First-principles data

CoIn4 (I4/mmm) was studied in DFT (PBEsol), where its volume per atom equals 22.3 Å3/atom. ordered Ba0.5Sr0.5O4 (C2) was studied in r²SCAN+D3(BJ)-ATM, where its volume per atom equals 13.1 Å3/atom. Li2Se (Fdd2) was studied in PBEsol+D3, where its volume per atom equals 16.4 Å3/atom. Experimentally, Li2Se (Fm-3m) has a volume of 18.05 Å³/atom (diffraction). LaNi3Cu2 (P6/mmm) (under biaxial strain of +2.4% in the (0001) plane) was studied in DFT (PBEsol), where its volume per atom equals 14.6 Å3/atom. Nb9Fe2Ru (C2/m) (under biaxial strain of +2% in the (001) plane) was studied in HSE06 hybrid DFT, where its volume per atom equals 16.4 Å3/atom. FrK2TaO4 (I-42m) was studied in DFT (PBEsol), where its volume per atom equals 21.6 Å3/atom. Within WC, Mo2TaSi3 (Amm2) is found to have a volume per atom of 14.6 Å3/atom. Within DFT (PBEsol), BaPtS6 (P-1) is found to have a volume per atom of 28.4 Å3/atom. Within OFR2, WSn2 (I4/mcm) is found to have a volume per atom of 20.5 Å3/atom. Within HSE06 hybrid DFT, ZrGeO4 (Cmmm) (under biaxial strain of +0.75% in the (001) plane) is found to have a volume per atom of 11.2 Å3/atom. As measured, unstrained ZrGeO4 (I41/a) has a volume of 10.41 Å³/atom (diffraction). Within r2SCAN meta-GGA, DyCoSi3 (I4mm) is found to have a volume per atom of 15.4 Å3/atom. Within HSE06 hybrid DFT, Al3NAs2 (P3m1) is found to have a volume per atom of 18.3 Å3/atom.